PET-MAD-S 1.6 (machine-learned potential) gives K2N2TeZn3 (space group #191) (at 1 GPa) a volume of 24.8 Å³ per atom.
PBEsol predicts that Mg3Sb2 (space group P-3m1) (-0.5% biaxial strain in the (11-20) plane) has a volume of 25.7 Å³ per atom. Experimentally, unstrained Mg3Sb2 (P-3m1) has a volume of 26.18 Å³/atom (diffraction).
PBE predicts that CsRb (space group #123) has a volume of 103.3 Å³ per atom.
AM05 gives cuprite (Cu2O) (-1.2% biaxial strain in the (001) plane) a volume of 12.7 Å³ per atom. Experiment gives unstrained Cu2O (Pn-3m) a volume of 12.96 Å³/atom (diffraction).